DFT results

We ran r2SCAN on lithium-intercalated graphite (LiC6) and found that its volume is 8.4 Å^3/atom. When MnCsH3 (space group R-3m, rhombohedral) is calculated with r2SCAN+rVV10, the volume is 16.8 Å^3/atom. When Bi2CoMnO6 (space group P21/c) is calculated with r2SCAN, the volume is 11.7 Å^3/atom. We ran r2SCAN on Tm2CO (space group I41/amd, tetragonal) and found that its volume is 14.3 Å^3/atom. We ran r2SCAN+rVV10 on Rb9Cr2P4H5 (space group C2/m) and found that its volume is 31.7 Å^3/atom. When MnP2O5F2 (space group C2, monoclinic) is calculated with r2SCAN+U, the volume is 13.9 Å^3/atom. We ran r2SCAN+U on Cr3RbTeO8 (space group C2/m, monoclinic) and found that its volume is 16.4 Å^3/atom. When SrTh2O4(O2) (space group P63/mmc) is calculated with r2SCAN, the volume is 15.1 Å^3/atom. When Cd3O(OH)4 (space group P-3m1) is calculated with r2SCAN+D3, the volume is 10.4 Å^3/atom. When TiSi2 (space group I4/mmm) is calculated with r2SCAN, the volume is 16.1 Å^3/atom. Measurements on TiSi2 (Fddd) find a volume of 14.14 Å³/atom (diffraction). When Rb2LuF5 (space group Cmcm) (no spin) is calculated with PBE, the volume is 19.4 Å^3/atom. We ran PBE on NiMg (space group P4/mmm, tetragonal) and found that its volume is 14.2 Å^3/atom. When thallium metaborate (TlBO2) (space group R3, rhombohedral) is calculated with r2SCAN, the volume is 16.9 Å^3/atom. When TlBO2 (P41) is measured, the volume is 15.91 Å³/atom (diffraction). When VMn2O5 (space group P-1, triclinic) is calculated with r2SCAN+U, the volume is 10.7 Å^3/atom. When Ti2N2ICl (space group P21/m, monoclinic) is calculated with r2SCAN, the volume is 20.0 Å^3/atom. When Mn2CdKO8 (space group R-3, rhombohedral) is calculated with r2SCAN, the volume is 14.2 Å^3/atom. We ran r2SCAN on Fe2Zr3Ge3 (space group Cmcm, orthorhombic) and found that its volume is 16.9 Å^3/atom. When YLu5O9 (space group Cm, monoclinic) is calculated with r2SCAN, the volume is 13.0 Å^3/atom. When Ca2Sc3Ge2Si2 (space group P21/c) is calculated with PBE, the volume is 21.6 Å^3/atom. When Be3LiO2F3 (space group I-4m2, tetragonal) is calculated with r2SCAN, the volume is 8.1 Å^3/atom. We ran r2SCAN on Na2NiSe2 (space group C2/m) and found that its volume is 22.4 Å^3/atom. When YbHf2Ta3Ge3 (space group I4/mmm) is calculated with r2SCAN, the volume is 19.1 Å^3/atom. When MgTiB2O6 (space group R-3, rhombohedral) is calculated with r2SCAN, the volume is 9.1 Å^3/atom. We ran r2SCAN+D4 on ZrH2B2O4 (space group P-4m2, tetragonal) and found that its volume is 15.7 Å^3/atom. We ran r2SCAN on Cr2Fe3Cu5S10 (space group P1, triclinic) and found that its volume is 17.5 Å^3/atom. We ran r2SCAN on potassium yttrium carbonate (KY(CO3)2) (space group C2/c, monoclinic) and found that its volume is 13.0 Å^3/atom. When sodium aluminum hydride (NaAlH4) (space group I41/amd, tetragonal) is calculated with r2SCAN, the volume is 12.7 Å^3/atom. In experiments on NaAlH4 (I41/a), the volume is 11.92 Å³/atom (diffraction). We ran r2SCAN+rVV10 on MgSr2As2 (space group Cmc21, orthorhombic) and found that its volume is 28.5 Å^3/atom. We ran r2SCAN+rVV10 on Na2US3 (space group C2/m) and found that its volume is 22.7 Å^3/atom. When Ra2ReTcO6 (space group Fm-3m) is calculated with r2SCAN, the volume is 13.6 Å^3/atom. We ran r2SCAN on Cu3IrH6 (space group P-31c, trigonal) and found that its volume is 9.8 Å^3/atom. We ran r2SCAN+rVV10 on GaMgSbTe (space group Pmm2, orthorhombic) and found that its volume is 30.8 Å^3/atom.